Simulation summary

| Crystal | Symmetry | System | Theory | Remark | Maximum zone-center phonon frequency (no LO-TO splitting) [1/cm] | experiment |
|---|---|---|---|---|---|---|
| PtRhMo2 | Pmmm, orthorhombic | - | BEEF-vdW | without LO-TO splitting | 214 | - |
| AlBP2 | P3m1, trigonal | - | PBEsol | without LO-TO splitting | 695 | - |
| Hg3Cd2STe4 | Cm, monoclinic | -2.4% strain applied along the [010] axis | PBEsol | without LO-TO splitting | 257 | - |
| GaRh2CaSi | I4mm, tetragonal | under 5 GPa | PET-OMat-S (machine-learned potential) | without LO-TO splitting | 379 | - |
| TeCl3 | Cm | at 4 GPa | r2SCAN+D3(BJ) | without LO-TO splitting | 331 | - |
| D019 Ir3Mo | - | (11-20) biaxial strain, ε = +2.4% | r²SCAN | without LO-TO splitting | 205 | - |
| Sn5SSe2Te2 | R3m | - | PBEsol | without LO-TO splitting | 192 | - |
| BaAl2O4 | P6322 | +5.4% shear strain between [1-100] and [0001] | r²SCAN | without LO-TO splitting | 945 | - |
| Ga2Rh3Nb | P4/mmm, tetragonal | using the VRh3Ga2 cell parameters | r²SCAN | without LO-TO splitting | 266 | - |
| AuTiZr2 | P4/mmm, tetragonal | +1.6% biaxial (100) strain at constant perpendicular cell length | PBEsol | without LO-TO splitting | 227 | - |
| Cd3HgTe4 | I-42m, tetragonal | - | PBEsol | without LO-TO splitting | 154 | - |
| hexagonal perovskite cesium magnesium chloride | - | - | r²SCAN | without LO-TO splitting | 382 | - |
| Mg5SSe4 | Immm, orthorhombic | - | PBEsol | without LO-TO splitting | 312 | - |
| SiP | R-3m | at 3 GPa | r2SCAN+D3(BJ) | without LO-TO splitting | 578 | SiP (Cmc21) at ambient pressure: highest zone-centre phonon = 554 cm⁻¹ (polarised Raman) |
| Zn4SSeTe2 | P3m1, trigonal | - | Stillinger-Weber (force field) | without LO-TO splitting | 414 | - |
| SiGe4C | P3m1, trigonal | under 3 GPa | PBEsol | without LO-TO splitting | 649 | - |